crystal	symmetry	case	theory	remark	top zone-centre optical mode [cm⁻¹]	experimental value
SrAl2Sb2	R-3m, no. 166	-	PBEsol	without LO-TO splitting	394	-
BFCl2	Cmcm, no. 63	at a pressure of 1.5 GPa	HSE06+D3	without LO-TO splitting	1278	-
Rh2O3(II)-type gallia	-	(010)-plane biaxial strain: -0.5%	r2SCAN	without LO-TO splitting	746	unstrained Ga2O3 (beta, monoclinic, C2/m): highest zone-centre phonon 767.3 cm⁻¹ (293 K, polarized micro-Raman)
LaAuZnGa2	I-4m2, no. 119	with the lattice vectors of LaCuZnGa2	HSEsol	without LO-TO splitting	266	-
MgYSn2	P4/mmm, no. 123	-	MACE-MPA-0 (machine-learned potential)	without LO-TO splitting	200	-
CsCl3	R-3m, no. 166	-	r2SCAN	without LO-TO splitting	268	-
V2W	C2/m, no. 12	-	PBEsol	without LO-TO splitting	288	-
Mg3ZnO4	C2/m, no. 12	-	r2SCAN	without LO-TO splitting	571	-
Ba2IrZnN	P4/mmm, no. 123	ε = +2% along [110], all other strain components zero	MACE-MPA-0 (machine-learned potential)	without LO-TO splitting	452	-
Ga2PSb	C2/m	-	HSE12s	without LO-TO splitting	179	-
Zr5Zn	P-62m, no. 189	-	HISS	without LO-TO splitting	217	-
LaRhF6	R-3	on the lattice of YRhF6	PBEsol	without LO-TO splitting	583	-
Sc6CuAuIn4	I4/mmm	-1.5% biaxial strain in the (001) plane	r2SCAN	without LO-TO splitting	253	-
zinc-blende strontia	-	-	r2SCAN	without LO-TO splitting	329	SrO (Fm-3m): highest zone-centre phonon 227 cm⁻¹ (infrared dielectric response)
zinc tantalate	Imm2, no. 44	-	MACE-MPA-0 (machine-learned potential)	without LO-TO splitting	890	-
Ni3In2Sn	P6/mmm, no. 191	-	HISS	without LO-TO splitting	267	-
Pt5Mg	P4/mmm, no. 123	with the lattice vectors of Pt5Ag	MACE-MPA-0 (machine-learned potential)	without LO-TO splitting	261	-
PbSi5	C2/m, no. 12	-	r2SCAN	without LO-TO splitting	499	-
cubic MgTi2O4	-	(110)-plane biaxial strain: +3%	HSE06	without LO-TO splitting	633	-
Cs2SrMgBi2	P-4m2, no. 115	-	HSE06	without LO-TO splitting	178	-
C54 titanium digermanide	Fddd, no. 70	-0.5% uniaxial strain parallel to [001]	r2SCAN	without LO-TO splitting	320	-
CaNi3	R-3m, no. 166	-	PBEsol	without LO-TO splitting	305	-
MgYIr2Ge2	P-3m1, no. 164	-	HSE06	without LO-TO splitting	352	-
ZrTiTe4	C2/m, no. 12	at a pressure of 3 GPa	rVV10	without LO-TO splitting	247	-
Ni2AlSi2	P-3m1, no. 164	-	HSE06	without LO-TO splitting	414	-
Ga2B4As3Sb3	P3m1	+1% biaxial strain in the (0001) plane	r2SCAN	without LO-TO splitting	656	-
Cs2HfCl4Br2	I4/mmm, no. 139	-	r2SCAN	without LO-TO splitting	308	-
CoSc2	I4/mcm, no. 140	-	HSE06	without LO-TO splitting	257	-
HgZn7S7Se	P3m1, no. 156	-	PET-OMAD-S (machine-learned potential)	without LO-TO splitting	337	-
tetragonal VIr	-	-	PBEsol	without LO-TO splitting	247	-
Bi2O2Se	I4/mmm	-	PET-OMat-S (machine-learned potential)	without LO-TO splitting	416	-
FeSeS	Pmn21, no. 31	-	PBEsol	without LO-TO splitting	426	-